First-principles data

Calculations on CdI2-type HfSe<sub>2</sub> with optB88-vdW yield a cell volume per atom of 25.3 Å³ per atom.

Calculations on Fe5Pt3 [I-4m2] with GGA-PBEsol yield a cell volume per atom of 12.9 Å³ per atom.

Calculations on Cr<sub>3</sub>Cu<sub>2</sub>SbSe<sub>8</sub> [R-3m, #166] (moments aligned in the same direction) with AM05 yield a cell volume per atom of 20.9 Å³ per atom.

With GGA-PBEsol, we obtain for Mo<sub>4</sub>Ti<sub>5</sub> [P-3m1, #164] (under biaxial strain of -1.2% in the (10-10) plane) a cell volume per atom of 15.5 Å³ per atom.

Calculations on Nb8CuNi3 [C2/m] with HSE yield a cell volume per atom of 15.4 Å³ per atom.

With PET-MAD-S 1.6 (machine-learned potential), we obtain for Gd2S3-type Y<sub>2</sub>O<sub>3</sub> (under biaxial strain of +1.6% in the (001) plane) a cell volume per atom of 13.1 Å³ per atom. Experimentally, unstrained Y2O3 (Ia-3) has a volume of 14.90 Å³/atom (295 K, diffraction).

Calculations on Ga<sub>2</sub>Al<sub>2</sub>P<sub>3</sub>As [P3m1, #156] with r²SCAN yield a cell volume per atom of 21.0 Å³ per atom.

Calculations on BaGeV<sub>2</sub>O<sub>8</sub> [P-3m1, #164] with CHGNet 0.3.0 (machine-learned potential) yield a cell volume per atom of 16.0 Å³ per atom.